{"compound": "SiH", "space_group": "Pnma, orthorhombic", "method": "r²SCAN", "volume per atom [Å³/atom]": 15.3, "lab value": "SiH (P-3m1): volume = 17.15 Å³/atom (diffraction)"}
{"compound": "Cu2MnIn", "space_group": "Fm-3m", "method": "r²SCAN", "volume per atom [Å³/atom]": 14.7, "lab value": "volume = 14.80 Å³/atom (diffraction)"}
{"compound": "NaCa₄Be₅Si₅", "space_group": "P6̄m2, hexagonal", "method": "GGA-PBEsol", "volume per atom [Å³/atom]": 18.6}
{"compound": "lutetium oxide chloride (LuOCl)", "space_group": "R3̄m, rhombohedral", "method": "rev-vdW-DF2", "volume per atom [Å³/atom]": 18.4}
{"compound": "LiLaS₂", "space_group": "P3m1, trigonal", "method": "r²SCAN+rVV10", "volume per atom [Å³/atom]": 25.2}
{"compound": "antimony chloride oxide (SbOCl)", "space_group": "P2₁/m, monoclinic", "method": "HSE06+D3", "volume per atom [Å³/atom]": 21.3, "lab value": "SbOCl (P21/c): volume = 22.66 Å³/atom (diffraction)"}
{"compound": "Ba₂Au₅Al₅", "space_group": "Amm2, orthorhombic", "method": "r²SCAN", "volume per atom [Å³/atom]": 21.4}
{"compound": "Mg₆RhGe₂H₆", "space_group": "P3̄m1, trigonal", "method": "r²SCAN", "volume per atom [Å³/atom]": 13.4}
{"compound": "Ba₃Sr₂CaO₆", "space_group": "Pmm2, orthorhombic", "method": "r²SCAN", "volume per atom [Å³/atom]": 18.9}
{"compound": "SrZn₂", "space_group": "Imma, orthorhombic", "method": "r²SCAN", "volume per atom [Å³/atom]": 23.3, "lab value": "volume = 24.28 Å³/atom (diffraction)"}
{"compound": "KZn(CO3)F", "space_group": "P-6", "method": "r²SCAN", "volume per atom [Å³/atom]": 12.9, "lab value": "KZn(CO3)F (P-6c2): volume = 13.02 Å³/atom (293 K, diffraction)"}
{"compound": "CoNiAs₂", "space_group": "Pnnm, orthorhombic", "system": "NSP calculation", "method": "r²SCAN", "volume per atom [Å³/atom]": 13.8}